crystal  space group  method  bulk modulus K [GPa]  observed
InSn4  P6/mmm  r²SCAN  51  -
CsInSb4  Fdd2  r²SCAN+rVV10  29  -
AlMoO3  P-6m2  r²SCAN+U  218  -
YSbTe  P4/nmm  r²SCAN+rVV10  67  -
Ti2Nb2V3Zn5  P-6m2  GGA-PBEsol  145  -
ordered Hg0.5Cd0.5S  I-42d  r²SCAN+rVV10  62  -
Ta3V2Ir5Ge5  I-4m2  r²SCAN  210  -
Hf4Pd5Sn4  P-43m  r²SCAN  140  -
Ba8PtTe5  R-3m  r²SCAN+rVV10  22  -
MnCoRhGa  F-43m  r²SCAN  169  -
yttrium zirconate  Ama2  r²SCAN  164  -
InSbSe  Pm  r²SCAN+rVV10  22  -
barium orthotellurate  P21/c  r²SCAN  89  -
CrB-type HfAl  Cmcm  r²SCAN  124  -
Co4Be17Al3  I-42m  r²SCAN  159  -
MgAl3GeN5  P21  r²SCAN  191  -
Al4Zr3O12  P4/nbm  r²SCAN  181  -
Cs2SrGeO4  P21/c  r²SCAN  46  -
BiAsO3  P21  r²SCAN+D4  28  -
Hf2ZrTi2N5  I4/mmm  r²SCAN  274  -
C40 vanadium disilicide  -  GGA-PBEsol  188  bulk modulus = 167.2 GPa (single crystal, Hill average of measured single-crystal elastic constants)
Ca2Nd2TeSe3  I4/mmm  r²SCAN  61  -
TcRuSi  I4mm  GGA-PBEsol  296  -
La3TiBi5  P63/mcm  r²SCAN  56  -
RhGa6  C2/c  r²SCAN  91  -
PtVO4  I41md  r²SCAN+U  262  -
CsIn5(TeO3)4Br8  P1  r²SCAN+rVV10  26  -
Zn2MnO3  Cc  r²SCAN+U  139  -
CdIn2SnP4  I-42m  r²SCAN+rVV10  69  -
AsP  R3m  r²SCAN+D4  52  -
ZrSnSi2Se6  P-31c  r²SCAN+rVV10  29  -
Bi2Sb2Te3  R-3m  r²SCAN+rVV10  35  -